Task: estimate the SevenNet-0 (machine-learned potential) result for titanium dioxide (TiO2) [Fd-3m].
Answer: volume 24.8 Å³/atom
Experimentally, TiO2 (P42/mnm) has a volume of 10.38 Å³/atom (diffraction).

Task: estimate the GGA-PBE result for IrPd3La2Si4 [P4mm] (on the lattice of La2Pd3IrGe4).
Answer: mean distance to the nearest neighbour 2.664 Å and mean distance from the Si site to its first shell of neighbours 2.539 Å

Q: What does HSE06@PBE give for ordered In0.5Ga1.5O3 [R-3] (R-3 order with 12% unlike pairs)?
A: The computed band gap is 3.74 eV.
Experimentally, In0.5Ga1.5O3 (alloy, monoclinic beta-Ga2O3 type (dominant), C2/m) has a band gap of 4.55 eV (film).

Q: What does GGA-PBEsol give for ScVZn2 [P4/mmm] (+2.4% shear strain between [100] and [001])?
A: The mean distance to the nearest neighbour is 2.670 Å, the shortest distance from V to its first shell of neighbours is 2.622 Å and the longest distance from V to its first shell of neighbours is 2.658 Å.

Task: estimate the PET-OMat-S (machine-learned potential) result for bcc silver.
Answer: elastic constant C11 84.32 GPa, elastic constant C12 90.92 GPa and elastic constant C44 51.01 GPa

Task: estimate the r²SCAN result for LiZrNbCu [Pmm2].
Answer: volume 16.4 Å³/atom

Task: estimate the GW (G0W0 from PBE) result for C [Fd-3m] (+4.5% uniaxial strain along [001], other dimensions held).
Answer: computed smallest direct gap 6.859 eV
In the lab, unstrained C (diamond, Fd-3m) shows a smallest direct gap of 7.3 eV (298 K).

Task: estimate the r²SCAN result for Al2Cr2Cs2O7 [Imm2].
Answer: net moment 0.31 μB/atom

Q: What does RPBE give for Ti2NbHfSi4 [Pmmm] (remark: doubtful: it includes the strain energy of another functional's geometry)?
A: The energy of formation is -0.40 eV/atom.

Task: estimate the r²SCAN result for Fe4Co5Ni [P4/mmm] (-3% uniaxial strain along [100]).
Answer: volume 11.2 Å³/atom

Task: estimate the GGA-PBEsol result for Sc2Ga3Sb5 [Imm2].
Answer: density 4.828 g/cm³, mean distance to the nearest neighbour 2.692 Å, lattice constant a 4.372 Å, lattice constant b 22.15 Å, lattice constant c 6.448 Å and mean distance from the Sc site to its 4 nearest neighbours 2.830 Å

Task: estimate the r²SCAN result for Ga3P2As [Imm2] (+1.2% uniaxial strain along [001]).
Answer: volume 21.4 Å³/atom

Task: estimate the WC result for ordered Ti0.5Hf0.5O2 [Cmmm].
Answer: energy of formation -3.39 eV/atom
As measured, HfTiO4 (orthorhombic alpha-PbO2 type, disordered, Pbcn) has a formation enthalpy of -2034 kJ/mol, or -3.513 eV/atom (powder, 298 K, oxide-melt solution calorimetry with tabulated oxide enthalpies).

Task: estimate the LDA result for AlGaBN3 [Amm2].
Answer: hole mass (harmonic mean over directions) 1.616 m_e

Task: estimate the HSE06@PBE result for GaLiF4 [R-3m] (on the lattice of LiInF4).
Answer: computed band gap 5.70 eV

Task: estimate the GGA-PBE result for Cs3Rb [Fm-3m] (+1% biaxial strain in the (111) plane).
Answer: computed band gap 0.00 eV

Q: What does GGA-PBEsol give for Hg2SeTe [R3m]?
A: The lowest optical phonon at the zone centre (negative if imaginary) is 20.10 cm⁻¹.

Q: What does GGA-PBE give for antiperovskite GaFe3C?
A: The density of states within about 0.2 eV of the Fermi level is 0.821 states/eV per atom, the spin polarisation near the Fermi level is -57.02 % and the largest spin moment on one atom is 1.113 μB.

Q: What does GGA-PBEsol give for NiFe3Li4O8 [R-3m] (-3.6% biaxial strain in the (0001) plane)?
A: The lattice constant a is 5.435 Å, the lattice constant c is 14.44 Å, the density is 5.150 g/cm³, the mean distance to the nearest neighbour is 1.941 Å, the shortest distance from Ni to its first shell of neighbours is 1.955 Å and the longest distance from Ni to its first shell of neighbours is 1.955 Å.

Q: What does LDA give for VSnS3Se [P3m1]?
A: The density of states within about 0.2 eV of the Fermi level is 0.420 states/eV per atom, the spin polarisation near the Fermi level is 69.65 % and the largest spin moment on one atom is 1.011 μB.

Q: What does AM05 give for TiWTaN3 [P-62m]?
A: The computed band gap is 0.00 eV.

Task: estimate the GGA-PBEsol result for ordered LiTa0.5Nb0.5O3 [Amm2] (+1.5% biaxial strain in the (100) plane).
Answer: computed band gap 3.37 eV

Q: What does PBE+U give for MnCoNi4O8 [F-43m]?
A: The net moment is 0.86 μB/atom.

Task: estimate the GGA-PBE result for PbGe3S4 [Cm] (remark: doubtful: it includes the strain energy of another functional's geometry).
Answer: energy of formation -0.30 eV/atom

Task: estimate the CHGNet 0.3.0 (machine-learned potential) result for a two-dimensional crystal of ZrHf2S2Se4 (+2.25% uniaxial strain in its plane, at right angles to a shortest lattice vector).
Answer: energy relative to the unstrained cell 1.595 meV/atom and uniaxial stress, positive in tension 0.526 N/m

Task: estimate the GGA-PBE result for cobalt(II) selenide (CoSe) [P63/mmc].
Answer: volume 14.7 Å³/atom
Experimentally, it has a volume of 15.12 Å³/atom (diffraction).

Task: estimate the GGA-PBE result for Ti3NbAl2C2 [P-3m1] (P-3m1 order with 17% unlike pairs) (remark: doubtful: it includes the strain energy of another functional's geometry).
Answer: energy of formation -0.69 eV/atom

Q: What does MACE-MPA-0+D3(BJ) (machine-learned potential) give for a sheet of MoSe2 (-0.5% biaxial strain in its plane)?
A: The lowest optical phonon at the zone centre (negative if imaginary) is 155.4 cm⁻¹.

Q: What does GGA-PBE give for ordered AuGa0.5Al0.5S2 [I-4] (at 4.5 GPa)?
A: The change in volume is -5.366 %.

Q: What does LDA give for pyrite-type MgTe2 [Pa-3] (-1.5% biaxial strain in the (111) plane)?
A: The mean electron mass is 0.38 m_e.

Task: estimate the PET-MAD-S 1.6 (machine-learned potential) result for Ga2In4As3Sb3 [Amm2].
Answer: volume 24.8 Å³/atom

Task: estimate the PBE+D3(BJ) result for ordered MoReS3.5Se0.5 [P3m1].
Answer: energy of formation -0.66 eV/atom